trigonal Sb4TeSe3Cl4 in #156 / DD-RSH-CAM / calculated E_g: 1.83 eV
orthorhombic Au3RuLa4 in #25 / HSEsol / calculated E_g: 0.00 eV
orthorhombic GaIn3Te2S2 in #22, under 3 GPa / rSCAN / calculated E_g: 0.00 eV
trigonal BiIn2NiPd in #156, +2.25% biaxial strain parallel to (10-10) / GGA-PBEsol / calculated E_g: 0.00 eV
trigonal GaSF in #156, under 0.5 GPa / DD-r²SCANH / calculated E_g: 5.70 eV
trigonal Hf2NbCr3N6 in #156, under 5 GPa / HSE / calculated E_g: 0.00 eV
orthorhombic Ni4Ti3Ge4 in #71, under 3 GPa / GGA-PBEsol / calculated E_g: 0.00 eV
monoclinic Ga2AlTi6N3 in #12, at the lattice parameters of Zr6AlGa2N3 / GAM / calculated E_g: 0.00 eV
trigonal Al2TaTi3N2 in #164, uniaxially strained by -1.5% along [11-20] / MS1 / calculated E_g: 0.00 eV
tetragonal Mg3BN3 in #123 / sX-LDA / calculated E_g: 0.66 eV
Hf4Si2CN in P-3m1 / GGA-PBEsol / calculated E_g: 0.00 eV
CeMg2Si2-type Pd2BaAs2, under 3 GPa / HSE / calculated E_g: 0.00 eV; vs experimental value: Pd2BaAs2 (P4/mmm) at ambient pressure: band gap 0 eV (a metal, no gap)
triclinic C18H10Cl2O2S2 in #2, under 1.5 GPa / GW (G₀W₀@HSE06) / calculated E_g: 3.00 eV; vs experimental value: C18H10Cl2O2S2 (P-1) at ambient pressure: optical gap 2.08 eV (295 K, optical spectroscopy)
orthorhombic In2SnGeGa2Se6 in #38, +1.5% biaxial strain parallel to (001) / HSE12s / calculated E_g: 0.00 eV
trigonal V2ErRb3O8 in #164 / HSE (remark: not the ground state) / calculated E_g: 4.98 eV
monoclinic C14H8Se2 in #14, +1% biaxial strain parallel to (100) / HSE06+D3(BJ) / calculated E_g: 3.15 eV
orthorhombic AgMg3Nb6 in #38, at the lattice parameters of Nb6AgHg3 / HSE / calculated E_g: 0.00 eV
Ga2Al4P3As3 in Pm, -1% biaxial strain in the (001) plane / GGA-PBEsol / calculated E_g: 1.07 eV
tetragonal AlInSe2 in #122, under 1 GPa / HSE / calculated E_g: 1.81 eV
TaMo2W3Al2 in C2 / rev-vdW-DF2 / calculated E_g: 0.00 eV
4H-Ge in P63/mmc, +1.5% shear strain between [11-20] and [1-100] / AM05 / calculated E_g: 0.00 eV
NiAs-type NbS in P63/mmc / DFT-LDA / calculated E_g: 0.00 eV
LaYO3 in R-3, +1.5% biaxial strain in the (11-20) plane, other dimensions held / HSE / calculated E_g: 5.48 eV
Mg2CdZnTe4 in Cm, -1% uniaxial strain along [001] / TPSSh / calculated E_g: 2.22 eV